Computed values

r²SCAN gives monoclinic Hf3TiN5 [Cm] an energy of formation of -1.84 eV per atom.
PET-MAD, harmonic, on a structure that the potential relaxed and DFT didn't predicts that tetragonal Ag5AlS4 [I-4] has a lowest optical phonon at Γ (negative if imaginary) by a learned potential of 51 cm⁻¹, a highest phonon at Γ without the LO shift by a learned potential of 426 cm⁻¹, a lowest phonon among the waves that double the cell (negative if imaginary) by a learned potential of 25 cm⁻¹, a most imaginary phonon (negative, or 0 if there is none) by a learned potential of 0 cm⁻¹, a top of the phonon spectrum by a learned potential of 443 cm⁻¹ and a mean phonon frequency by a learned potential of 165 cm⁻¹.
In the lab, CrVO4 (orthorhombic CrVO4-type (phase III), Cmcm) shows a band gap of 2.62 eV (powder, 300 K, optical absorption). r2SCAN+U predicts that monoclinic CrVO4 (chromium vanadate) [Cc] has a theoretical band gap of 0.91 eV.
r2SCAN+U predicts that ScTiRuO6 [Pmn21] has a density of 4.79 g/cm³ and an energy above competing phases of 56 meV/atom.